compound; symmetry; method; remark; bulk elastic modulus [GPa]; observed
B2 ScCd; Pm-3m; GGA-PBEsol; -; 77; -
h-tungstic oxide; P6/mmm; DFT-LDA; -; 195; WO3 (P21/c): bulk modulus = 27 GPa
Ir2NiAgAl8; C222; MACE-MPA-0 (machine-learned potential); -; 134; -
PtPdSi; Amm2; PET-MAD-S 1.6 (machine-learned potential); -; 186; -
cubic SrZrO3; Pm-3m; MACE-MPA-0+D3(BJ) (machine-learned potential); -; 162; SrZrO3 (Pnma): bulk modulus = 157 GPa (powder, quoted from McKnight et al. and Knight and Bull)
Rb4TiSe4; P-43m; PET-OMAD-S (machine-learned potential); -; 15; -
MgAl4HfN6; Cm; PET-OMAD-S (machine-learned potential); -; 172; -
fcc copper; -; AM05; -; 164; bulk modulus = 135.3 GPa (single crystal, from literature single-crystal elastic constants)
rutile GeO2; P42/mnm; rigid-ion Morse (force field); -; 282; bulk modulus = 247 GPa (powder, diamond-anvil X-ray diffraction)
CdZn5S5Se; P3m1; MACE-MPA-0 (machine-learned potential); -; 63; -
MgAg2In; Fm-3m; PET-OMat-S (machine-learned potential); -; 69; -
PtHgO2; P21/c; SevenNet-0 (machine-learned potential); doubtful: it relaxed to a cell whose proportions differ from the given one's by over 8%; 72; -
Cs2SnCl3I3; R3m; SevenNet-l3i5+D3(BJ) (machine-learned potential); -; 12; -
Ga5AlP4As2; P3m1; GFN1-xTB (tight binding); -; 58; -
Si4GeSn3; Cmm2; PET-OMAD-S (machine-learned potential); -; 62; -
titanium monosilicide; P63/mmc; r²SCAN; -; 116; -